Compound, Space group, Case, Method, Remark, Result, lab value
tetragonal CuInOTe, "P4/nmm, tetragonal", -, SevenNet-l3i5 (machine-learned potential), -, ΔH_f -0.6 eV/atom, -
tetragonal Li2CaZrAs4, "P4mm, tetragonal", "(110) in-plane biaxial strain of +1.5%, no out-of-plane cell relaxation", DFT (LDA), -, theoretical band gap E_g 0.0 eV, -
tetragonal Nb2MnIn, "P4/mmm, tetragonal", -0.5% (001) biaxial strain, DFT (r2SCAN), -, relative change in the (001) interplanar spacing 0.369 %, -
tetragonal FePt3Pd12, "P4/mmm, tetragonal", P = 2.5 GPa, PBEsol+DMFT, -, largest long-lived d-shell local moment in the paramagnetic state 3.087 Bohr magnetons; largest instantaneous d-shell magnetic moment 3.194 Bohr magnetons, -
trigonal CoAgAl, "P3m1, trigonal", -, DFT-PBEsol, -, elastic stiffness coefficient c13 80.53 GPa; elastic stiffness coefficient c33 219.7 GPa; elastic stiffness coefficient c44 44.25 GPa; maximum local spin moment 1.837 Bohr magnetons; Poisson's ratio ν_H in the Hill approximation 0.340; polycrystalline P-wave velocity 5.024 km s⁻¹, -
wurtzite cadmium(II) telluride, "P6_3mc, hexagonal", [11-20]–[1-100] shear strain: +2.4%, rSCAN, -, reciprocal of the direction-averaged inverse hole effective mass 0.243 m₀; strain energy 0.827 meV/atom; σ_shear 0.318 GPa, "unstrained CdTe (zincblende, F-43m): hole mass 0.63 m_e (300 K)"
tetragonal CuFeBi, "P4/nmm, tetragonal", under uniaxial strain of -0.8% in the [001] direction, DFT-PBEsol, -, avg. transverse strain ε_T 0.229 %, -
Ta3PdPt2, P4/mmm, -, EAM (force field), doubtful: it relaxed to a cell whose proportions differ from the given one's by over 8%; without LO-TO splitting, maximum zone-center phonon frequency (no LO-TO splitting) 151 1/cm, -
L10 RhMn, -, -, PBEsol+SOC, -, DOS within ~0.4 eV of E_F 1.165 states/eV per atom; maximum local spin moment 2.492 Bohr magnetons; highest atom-resolved orbital moment m_L in absolute value 0.020 Bohr magnetons, "ordered moment 2.3 μB (tetragonal CuAu (L1_0) type, for Mn, 77 K, neutron diffraction)"
Nb3Au, Pm-3n, +0.75% uniaxial strain along [001], PET-OMat-S (machine-learned potential), -, strain energy 0.646 meV/atom; uniaxial tensile stress (negative in compression) 1.532 GPa, -
BiTeS, C2/m, -2% biaxial strain in the (001) plane, PET-OMAD-S (machine-learned potential), -, strain energy 4.292 meV/atom; average in-plane stress (σ_xx + σ_yy)/2 (tensile > 0) -1.179 GPa, -
tetragonal FeCu3, "I4/mmm, tetragonal", -, PBEsol+DMFT, -, largest long-lived d-shell local moment in the paramagnetic state 2.443 Bohr magnetons; largest instantaneous d-shell magnetic moment 2.635 Bohr magnetons, -
tetragonal BaPbHfNbO6, "P4_2/mmc, tetragonal", -, DFT-PBEsol, -, ΔH_f -2.8 eV/atom, -
orthorhombic CuPtNi2Al2, "Amm2, orthorhombic", under uniaxial strain of +0.8% in the [001] direction, EAM (force field), -, mean atomic volume 13 Å³/atom, -
pyrite-type platinic oxide, -, +2.4% (111) biaxial strain, DFT (r2SCAN), -, strain energy 18.38 meV/atom; average in-plane stress (σ_xx + σ_yy)/2 (tensile > 0) 12.05 GPa, -
orthorhombic KNp2Se6, "Immm, orthorhombic", -, DFT-PBEsol, -, mean atomic volume 26 Å³/atom, "volume 26.72 Å³/atom (296 K, diffraction)"
orthorhombic TaRh5, "Cmmm, orthorhombic", +0.5% (010) biaxial strain, hybrid DFT (HSE06), -, theoretical band gap E_g 0.0 eV, -
orthorhombic ordered Sn0.25Si0.25Ge0.5, "Amm2, orthorhombic", -, WC, -, ΔH_f 0.1 eV/atom, -
VMnIrNi, Pmmm, -, PET-OMat-S (machine-learned potential), -, isotropic shear modulus μ (Hill approximation) 115.5 GPa; aggregate Young's modulus Y (VRH) 276.1 GPa; Poisson's ratio ν_H in the Hill approximation 0.195; polycrystalline P-wave velocity 5.074 km s⁻¹; transverse elastic wave velocity in the polycrystal 3.124 km s⁻¹; θ_D from the mean sound velocity 442.1 K, -
Hf5Bi4, I4/m, +0.8% biaxial strain in the (001) plane, DFT-PBEsol, -, theoretical band gap E_g 0.0 eV, -
trigonal WMo2TiSe8, "P3m1, trigonal", -, rVV10, without LO-TO splitting, maximum zone-center phonon frequency (no LO-TO splitting) 323 1/cm, -
CsCl-type InLa, -, -, DFT-PBEsol, -, mean atomic volume 30 Å³/atom, -
monoclinic La2CoSiGe, "Cm, monoclinic", "-2.4% [100] uniaxial strain, lateral dimensions fixed", DFT (r2SCAN), -, DOS within ~0.2 eV of E_F 0.736 states/eV per atom, -
tetragonal Rh2AgCu3, "P4/mmm, tetragonal", -, hybrid DFT (HSE06), -, DOS within ~0.2 eV of E_F 0.457 states/eV per atom; spin polarisation of the electronic states near the Fermi level -47.21 %; maximum local spin moment 1.165 Bohr magnetons, -